Calculated properties

[r2SCAN+rVV10] minyulite (KAl₂(PO₄)₂(OH)·4H₂O): average on-site force constant of K = 45 N/m, average on-site force constant of Al = 349 N/m, average on-site force constant of H = 256 N/m, average on-site force constant of P = 1058 N/m, average on-site force constant of O = 442 N/m
[r2SCAN+U and HSE06] Fe₂SiO₄ in Pnma, orthorhombic: ion-clamped dielectric constant = 3.41, lattice contribution to the static dielectric constant = 5.34, optical index n = 1.85, Δn = 0.049, normal-incidence reflectivity from ε∞ = 0.088, electronic polarizability = 8.23 Å³ per formula unit [experiment: electronic permittivity = 3.5 (along b, 295 K, oscillator fit to polarized infrared reflectance), refractive index = 1.86 (fayalite, at 589 nm, single value), size of the birefringence = 0.051 (fayalite, at 589 nm)]
[HSE06 + spin-orbit coupling] C₁₆H₂₀FeN₁₄S₂ in P-1, triclinic, p-type conduction (remark: The holes are so heavy that they may hop rather than move in bands, which the calculation assumes): S at carrier concentration 1e+18 cm⁻³ and T = 900 K = 771 μV/K, S at carrier concentration 1e+19 cm⁻³ and T = 900 K = 572 μV/K, S at carrier concentration 1e+20 cm⁻³ and T = 900 K = 373 μV/K, S at carrier concentration 1e+21 cm⁻³ and T = 900 K = 168 μV/K
[HSE06] DyAuPb in F-43m, holes: S at carrier concentration 1e+18 cm⁻³ and T = 900 K = -19 μV/K, S at carrier concentration 1e+19 cm⁻³ and T = 900 K = -7 μV/K, S at carrier concentration 1e+20 cm⁻³ and T = 900 K = 94 μV/K, S at carrier concentration 1e+21 cm⁻³ and T = 900 K = 71 μV/K